DFT results

[PBE] orthorhombic PtSi in #62: average volume per atom = 15.4 Å³/atom [experimental value: volume = 14.95 Å³/atom (diffraction)]
[r2SCAN+rVV10] AuCu7O4 in P2/m: average volume per atom = 13.3 Å³/atom
[PBE] titanium oxide (TiO2) in #152: average volume per atom = 20.1 Å³/atom [experimental value: TiO2 (P42/mnm): volume = 10.39 Å³/atom (300 K, diffraction)]
[SCAN] SnSb7 in R3m, +1% uniaxial strain along [11-20]: average volume per atom = 29.4 Å³/atom
[PBEsol] Ag2CuAl intermetallic in #119: average volume per atom = 14.8 Å³/atom
[PBE] ordered Ge0.4Si0.6 in #8, at 2 GPa: average volume per atom = 21.2 Å³/atom
[GFN1-xTB (tight binding)] molybdenum cobalt sulfide (Mo2CoS4) in #12, +1% biaxial strain in the (001) plane: average volume per atom = 16.2 Å³/atom [experimental value: unstrained Mo2CoS4 (C2/m): volume = 15.82 Å³/atom (diffraction)]
[PBE] ordered Sn0.5Ge0.5O2 in #65, -0.8% uniaxial strain along [100]: average volume per atom = 11.1 Å³/atom
[PET-OMAD-S (machine-learned potential)] PbSi2N4 in #11: average volume per atom = 13.0 Å³/atom
[PET-OMat-S (machine-learned potential)] ordered YIn0.5Ga0.5Se3 in #187, at 2 GPa: average volume per atom = 27.2 Å³/atom
[PET-OMat-S (machine-learned potential)] Si2CGe in P3m1, -1.2% uniaxial strain along [0001]: average volume per atom = 15.3 Å³/atom
[PBEsol] FeSbS in #14: average volume per atom = 16.0 Å³/atom [experimental value: volume = 16.59 Å³/atom (diffraction)]
[SevenNet-0 (machine-learned potential)] CuPtAsI in #156: average volume per atom = 20.9 Å³/atom
[PET-OMat-S+D3(BJ) (machine-learned potential)] ceria (CeO2) in #225, +1% biaxial strain in the (001) plane: average volume per atom = 13.5 Å³/atom [experimental value: unstrained CeO2 (Fm-3m): volume = 13.20 Å³/atom (diffraction)]
[PET-MAD-S 1.6 (machine-learned potential)] indium gallium arsenide (In2Ga5As7) in #1, +1.2% biaxial strain in the (100) plane: average volume per atom = 24.8 Å³/atom
[PET-MAD-S 1.6 (machine-learned potential)] ordered SnGe1.5Si0.5N4 in #6, +1% biaxial strain in the (001) plane: average volume per atom = 13.4 Å³/atom